Simulation summary

Compound & Symmetry & Case & observed & Method & Remark & Result \\
\hline
YNbO$_4$ & P-4m2 & pressure: 12 GPa & - & PBEsol & doubtful & electron effective mass 0.59 m0 \\
Bi$_7$As$_3$ & Cm & - & - & PBE & - & cell length a 8.414 Å; cell length b 4.334 Å; c-axis length 17.94 Å; density 8.607 g/cc; mean NN distance 2.873 Å; angle β between the conventional lattice vectors a and c 95.41 degrees \\
ScBN$_2$ & P3m1 & - & - & WC & doubtful & electron effective mass 0.91 m0 \\
TiO$_2$ & Pnma & - & TiO2 (rutile, P42/mnm): static permittivity = 173 (single crystal, along the principal crystal axis) & r2SCAN & - & ε$_s$ 12.6 \\
ZrW$_3$TiC$_5$ & R3m & (0001)-plane biaxial strain: +2.4% & - & PBEsol & - & average volume per atom 10.9 Å^3/atom \\
K2PdCl4 & P4/mmm & -0.75% biaxial strain in the (001) plane & - & SCAN & - & strain energy per atom 0.431 meV/atom; average of the two in-plane principal stresses (tension taken as positive) -0.200 GPa \\
zircon-type ThGeO$_4$ & - & -3% axial strain along [100] at fixed cross-section & - & r2SCAN & - & mean NN distance 1.835 Å; shortest O nearest-neighbour distance 1.744 Å; longest O–X distance (X = first-shell neighbor) 1.746 Å \\
Y$_2$Bi$_2$AsCl & P3m1 & - & - & vdW-DF-cx & doubtful: it includes the strain energy of another functional's geometry & formation energy per atom -0.78 eV per atom \\
ordered In$_{0.5}$Ga$_{0.5}$P & R3m & lattice fixed to that of InGaAs$_2$ & unstrained In0.5Ga0.5P (alloy, F-43m): highest zone-centre phonon = 372 cm⁻¹ (infrared transmission) & PET-OMAD-S (machine-learned potential) & without LO-TO splitting & ω$_{max}$(Γ) 294 cm-1 \\
Sb$_2$Se$_2$Te & - & free-standing 2D crystal & - & r2SCAN & - & hole eff. mass (directional harmonic avg.) 0.458 m0 \\
NbCrAlC & P-6m2 & (11-20)-plane biaxial strain: +2.4% & - & PBEsol & - & average volume per atom 13.1 Å^3/atom \\
YGaN$_2$ & P3m1 & - & - & LDA & - & formation energy per atom -1.16 eV per atom \\
ordered PbTe$_{0.5}$S$_{0.5}$ & R-3m & - & - & PBE & doubtful: it includes the strain energy of another functional's geometry & formation energy per atom -0.45 eV per atom \\
Ti$_4$NbN$_5$ & R-3m & - & - & LDA & - & average volume per atom 9.4 Å^3/atom \\
MoCrSi$_2$ & P2$_1$ & (100)-plane biaxial strain: +1.6% & - & TPSS & - & density of states N(E) averaged over approximately E$_F$ ± 0.2 eV 0.922 states/eV per atom \\
BiSbS$_3$ & - & free-standing 2D crystal, +3% in-plane biaxial strain & - & LDA & - & electron effective mass 0.14 m0 \\
Zn$_3$SiO$_5$ & P4/nmm & - & - & MACE-MPA-0 (machine-learned potential) & - & c$_{44}$ 55.38 GPa; ν (Hill average) 0.343; v$_L$ (polycrystal) 6.519 km s⁻¹; polycrystalline shear wave velocity 3.190 km s⁻¹; Debye temperature Θ$_D$ from the average sound velocity 479.6 K \\
Nb$_5$C$_2$N$_3$ & Immm & (001)-plane biaxial strain: +2.4% & - & PBE & - & density of states N(E) averaged over approximately E$_F$ ± 0.2 eV 0.447 states/eV per atom; strain energy per atom 19.92 meV/atom; average of the two in-plane principal stresses (tension taken as positive) 12.05 GPa \\
Nb$_6$CN$_2$ & P-31c & - & - & MACE-MPA-0 (machine-learned potential) & - & average volume per atom 13.9 Å^3/atom \\
Zr$_4$NbN$_5$ & R-3m & - & - & SevenNet-l3i5 (machine-learned potential) & - & average volume per atom 12.0 Å^3/atom \\
NaLiTa2O6 & R3 & - & - & r2SCAN & - & hole eff. mass (directional harmonic avg.) 2.551 m0 \\
Ca3Cu2O4Cl2 & I4/mmm & - & a = 3.861, c = 21.349 Å (powder X-ray diffraction) & PBE & - & cell length a 3.879 Å; c-axis length 21.94 Å; density 3.845 g/cc; mean NN distance 2.257 Å; shortest O nearest-neighbour distance 1.941 Å; longest O–X distance (X = first-shell neighbor) 1.941 Å \\
ordered BiSbS$_{0.5}$Te$_{2.5}$ & - & free-standing 2D crystal & - & r2SCAN+D3(BJ) & doubtful & ionization potential (IP) 5.59 eV \\
Fe3Co2Ni & Cmmm & +0.75% biaxial strain in the (010) plane & - & PBE & - & longest Co–X distance (X = first-shell neighbor) 3.027 Å; strain along the (010) plane normal -0.686 % \\